Q: What does PET-OMat-S (machine-learned potential) give for tetragonal PdNiAl4 intermetallic (P4/mmm)?
A: The average volume per atom is 16.3 Å3/atom.

Task: estimate the EAM (force field) result for monoclinic Cu3Al5 intermetallic (Pm) (uniaxially strained by +1% along [100]).
Answer: average volume per atom 15.1 Å3/atom

Q: What does r²SCAN give for orthorhombic Ni2GaAs (nickel gallium arsenide) (Pmn2_1)?
A: The average volume per atom is 13.4 Å3/atom.

Task: estimate the rev-vdW-DF2 result for trigonal CdGeSb2Te5 (P3m1).
Answer: average volume per atom 30.3 Å3/atom

Task: estimate the r2SCAN+rVV10 result for rhombohedral PdNiCoIrSi8 (R3m).
Answer: average volume per atom 14.0 Å3/atom

Task: estimate the EDIP (force field) result for 4H-SiC (P63mc) (+1.2% biaxial strain in the (0001) plane).
Answer: average volume per atom 10.6 Å3/atom
In experiments on unstrained SiC (51-layer polytype, R3m), the volume is 10.34 Å³/atom (diffraction).

Q: What does GGA-PBE give for Rh?
A: The average volume per atom is 14.0 Å3/atom.
In the lab, it shows a volume of 13.75 Å³/atom (diffraction).

Task: estimate the GGA-PBEsol result for IrPdNi2Si2Ge2 (Pm) (+0.75% biaxial strain in the (001) plane).
Answer: average volume per atom 13.9 Å3/atom

Task: estimate the PBE+D3(BJ) result for In3GaSe3S (P3m1) (-1.6% biaxial strain in the (0001) plane).
Answer: average volume per atom 26.5 Å3/atom

Task: estimate the GGA-PBE result for orthorhombic HoLaCo10 intermetallic (Imm2).
Answer: average volume per atom 14.1 Å3/atom

Q: What does SevenNet-l3i5 (machine-learned potential) give for orthorhombic CdHgSeTe (Amm2) (remark: doubtful: it relaxed to a cell whose proportions differ from the given one's by over 8%)?
A: The average volume per atom is 29.3 Å3/atom.

Q: What does LDA give for rhombohedral Li2NbBiO6 (lithium niobium bismuth oxide) (R3) (uniaxially strained by +1% along [0001])?
A: The average volume per atom is 11.4 Å3/atom.

Task: estimate the GGA-PBEsol result for tetragonal CuMnSb (copper manganese antimonide) (I-4m2).
Answer: average volume per atom 17.8 Å3/atom

Task: estimate the PET-MAD-S 1.6 (machine-learned potential) result for tetragonal Rb2AgBiCl6 (rubidium silver bismuth chloride) (P4/mmm).
Answer: average volume per atom 32.0 Å3/atom

Q: What does GGA-PBE give for SrLaInO4 (I4mm)?
A: The average volume per atom is 15.9 Å3/atom.

Task: estimate the optB88-vdW result for monoclinic Bi3Sb (bismuth antimonide) (Cm).
Answer: average volume per atom 37.1 Å3/atom

Task: estimate the LDA result for hexagonal CrPCl (P-6m2) (at 2 GPa).
Answer: average volume per atom 17.7 Å3/atom

Task: estimate the RPBE result for In5GaP5Sb (P3m1).
Answer: average volume per atom 27.9 Å3/atom

Task: estimate the GGA-PBE result for trigonal HfSiC2 (P3m1).
Answer: average volume per atom 13.3 Å3/atom

Q: What does GGA-PBEsol give for orthorhombic RuNbO4 (ruthenium niobium oxide) (Cmmm)?
A: The average volume per atom is 11.0 Å3/atom.

Q: What does PBE+D3(BJ) give for rhombohedral InSbSe2Te (R3m) (+1% biaxial strain parallel to (0001))?
A: The average volume per atom is 27.7 Å3/atom.

Task: estimate the PET-OMat-S (machine-learned potential) result for hexagonal ScN (scandium nitride) (P6_3/mmc) (-0.75% biaxial strain parallel to (0001)).
Answer: average volume per atom 13.5 Å3/atom
Experiment gives unstrained ScN (Fm-3m) a volume of 10.94 Å³/atom (diffraction).

Task: estimate the GGA-PBE result for trigonal Al2AsSb (P3m1) (uniaxially strained by +1.5% along [1-100]).
Answer: average volume per atom 27.0 Å3/atom

Task: estimate the GGA-PBEsol result for monoclinic Mg3ZnO4 (magnesium zinc oxide) (C2/c).
Answer: average volume per atom 9.4 Å3/atom

Q: What does PBE+D3(BJ) give for trigonal MgAl2SnO6 (magnesium aluminum tin oxide) (P-3m1)?
A: The average volume per atom is 11.3 Å3/atom.

Task: estimate the AM05 result for MgSc2C2 (P-6m2) (+1% biaxial strain in the (0001) plane).
Answer: average volume per atom 15.7 Å3/atom

Q: What does SevenNet-0 (machine-learned potential) give for monoclinic Li2IrO3 (lithium iridium oxide) (C2/m) (uniaxially strained by +3% along [001])?
A: The average volume per atom is 13.5 Å3/atom.

Task: estimate the MACE-MPA-0 (machine-learned potential) result for HfMoTi2O8 (C2/m).
Answer: average volume per atom 11.6 Å3/atom

Task: estimate the GGA-PBE result for hexagonal HgCdTe2 (mercury cadmium telluride) (P6_3mc).
Answer: average volume per atom 36.6 Å3/atom

Task: estimate the PET-OMAD-S (machine-learned potential) result for tetragonal Mo3P (molybdenum phosphide) (I-42m) (+1% biaxial strain parallel to (001)).
Answer: average volume per atom 14.4 Å3/atom
In experiments on unstrained Mo3P (I-42m), the volume is 14.46 Å³/atom (173 K, diffraction).

Q: What does GGA-PBEsol give for GaN (gallium nitride)?
A: The average volume per atom is 11.4 Å3/atom.
Measurements on GaN (P63mc) find a volume of 11.52 Å³/atom (diffraction).

Task: estimate the SevenNet-0 (machine-learned potential) result for zinc-blende CdTe (F-43m).
Answer: average volume per atom 36.4 Å3/atom
Experimentally, it has a volume of 34.01 Å³/atom (diffraction).